We ran r²SCAN on monoclinic Be6Hg2Mg3Te12Zn in Cm, #8 and found that its calculated band gap is 1.27 eV.
We ran HSEsol on a (010) film of Ba2InPPb (about 10 Å thick (on the ordered crystal's own axes)) and found that its calculated band gap is 0.42 eV.
When the (001) surface of FeZn2 in Cmcm (10.5 Å film) is calculated with HSE, the calculated band gap is 0.00 eV.
When orthorhombic IrRu3 (100) in Imm2, #44 (4.1 Å film) is calculated with GGA-PBEsol, the calculated band gap is 0.00 eV.
When orthorhombic ordered PbSe0.5Te0.5 (100) in Pmmn, #59 (13.3 Å film) is calculated with HSE12, the calculated band gap is 1.28 eV. In the lab, bulk PbSe0.5Te0.5 (alloy, Fm-3m) shows a band gap of 0.3 eV (300 K, optical gap).
We ran r²SCAN on a (001) film of NiSi (about 11 Å thick, with Pt for the outermost Ni) and found that its calculated band gap is 0.00 eV.
We ran BEEF-vdW on Na3Ba3AsSb2 in P-62m and found that its calculated band gap is 0.74 eV.
When chalcopyrite BCuSe2 is calculated with r²SCAN, the calculated band gap is 1.72 eV.
When monoclinic ordered Zn0.5Cd0.5O2 in P2_1/c, #14 is calculated with HSE, the calculated band gap is 3.75 eV.
We ran r²SCAN on the (11-20) surface of VHfNbC3 in P3m1 (4.7 Å film) and found that its calculated band gap is 0.00 eV.
When scheelite-type lithium scandium tetrafluoride (001) (5.0 Å film) is calculated with DFT-LDA, the calculated band gap is 6.65 eV.
We ran MS-B86bl on the (11-20) surface of CaHgSn in P63mc (9.6 Å film) (remark: doubtful: the gap is so narrow that the bands may be crossed or inverted) and found that its calculated band gap is 0.07 eV.